Compound  Space group  Case  Functional  Remark  Result  measured
Re$_{3}$TaTi  Fmm2  (001) in-plane biaxial strain of -3.6%  PET-MAD-S 1.6 (machine-learned potential)  -  cell volume per atom 15 Å³ per atom  -
NaNbS2  P-6m2  -  vdW-DF-C09  -  cell volume per atom 18 Å³ per atom  NaNbS2 (P63/mmc): volume = 17.81 Å³/atom (diffraction)
Ag$_{2}$BeS$_{4}$Si  C2  C2 ordering  PET-OMAD-S (machine-learned potential)  -  cell volume per atom 19 Å³ per atom  -
Co$_{4}$MnSn$_{2}$Ti  P4/nmm  -  PBEsol+DMFT  -  largest screened d-shell local moment in the paramagnetic phase 3.554 Bohr magnetons; largest equal-time local magnetic moment of any d shell 3.704 Bohr magnetons  -
GaScO3  Cmcm  on the lattice of GaAlO3  PBEsol  -  mean nearest-neighbour (NN) spacing 1.954 Å; average of the 6 shortest interatomic distances from the Sc site 2.097 Å  -
F$_{6}$HgSn  R-3  lattice parameters set to HgVF$_{6}$ values  HSE06  -  computed bandgap energy 4.5 eV  -
O$_{6}$SnSrTi$_{2}$  R3  -  G0W0+BSE  -  ground-state direct-exciton binding energy 0.502 eV; lowest optically allowed excitonic transition energy 3.764 eV; refractive index at λ = 589 nm from the Bethe–Salpeter equation 2.255  -
S$_{5}$SeTiZr$_{2}$  Cm  (001) in-plane biaxial strain of -1.5%  HSE06+D3(BJ)  -  strong optical absorption onset E$_{onset}$ at 10 μm⁻¹ 1.891 eV; 589 nm reflectivity 38.16 %; real refractive index (589 nm) 4.025; k (589 nm) 0.885; real refractive index (193 nm) 2.267; k (193 nm) 1.819  -
IrMnPt$_{6}$  I4/mmm  (001) in-plane biaxial strain of +1.2%  r2SCAN  -  density of states N(E) averaged over approximately E$_{F}$ ± 0.4 eV 0.994 states/eV per atom; maximum spin magnetic moment on a single atom 4.282 Bohr magnetons; strain energy 4.146 meV/atom; avg. in-plane stress (+ = tension) 3.539 GPa  -
AlCr$_{4}$Mo  F-43m  +0.75% uniaxial deformation along [110]  PBEsol+DMFT  -  largest screened d-shell local moment in the paramagnetic phase 0.153 Bohr magnetons; largest equal-time local magnetic moment of any d shell 1.943 Bohr magnetons; mass enhancement factor 1.228  -
AlInNi$_{2}$  Pmma  sheared by +1.2% between the [010] and [100] axes  BEEF-vdW  -  density of states N(E) averaged over approximately E$_{F}$ ± 0.4 eV 0.473 states/eV per atom  -
D022 Pd$_{3}$Ta  -  +2.4% uniaxial deformation along [100]  r²SCAN-L  -  computed bandgap energy 0.0 eV  -
IrPdRaSe$_{6}$  P-6m2  -  PBEsol  -  density of states N(E) averaged over approximately E$_{F}$ ± 0.2 eV 0.564 states/eV per atom  -
Pb$_{2}$SeTe$_{2}$Zn  I4/mmm  -  PBEsol  without LO-TO splitting  highest-frequency Γ mode without LO–TO splitting 205 cm-1  -
GePtSr$_{2}$  R3m  -  HSE06  doubtful  Fermi-surface average of v$_{F}$ 3.552 10⁵ m/s  -
Ba$_{2}$Ga$_{4}$Li$_{3}$Pd  P-4m2  -  r²SCAN+SOC  -  formation energy from the elements -0.4 eV/atom  -
Se$_{3}$Sr$_{2}$  P-1  -  r2SCAN  doubtful  hole eff. mass (directional harmonic avg.) 0.869 m_e  -
CrMoCN  P3m1  -1% biaxial strain in the (0001) plane  WC  -  density of states N(E) averaged over approximately E$_{F}$ ± 0.2 eV 0.474 states/eV per atom; Fermi-surface average of v$_{F}$ 4.296 10⁵ m/s  -
monoclinic Rb2AsGeH  P2_1/m, No. 11  -  HSE06  -  computed lowest direct bandgap 0.885 eV  -
GaPd$_{2}$Sc$_{3}$Sn$_{3}$  P-6  -  r2SCAN  -  crystallographic density D$_{x}$ 7.109 g/cm^3; mean nearest-neighbour (NN) spacing 2.748 Å; a 7.145 Å; unit-cell parameter c 4.087 Å; average of the 12 shortest interatomic distances from the Sn site 3.059 Å  -
C$_{8}$H$_{26}$Al$_{2}$N$_{4}$  P-1  3 GPa  GW (G0W0@PBE)  -  computed lowest direct bandgap 6.134 eV  -
AlMg$_{2}$O$_{4}$  I4/mmm  -  PBEsol  -  formation energy from the elements -2.4 eV/atom  -
MgTe$_{2}$Ti  P6$_{3}$/mmc  -  r2SCAN  -  formation energy from the elements -0.7 eV/atom  -
Cr$_{10}$ReW  P-1  -  r2SCAN  -  a 4.785 Å; unit-cell edge length b 5.787 Å; unit-cell parameter c 6.307 Å; crystallographic density D$_{x}$ 10.20 g/cm^3; mean nearest-neighbour (NN) spacing 2.466 Å  -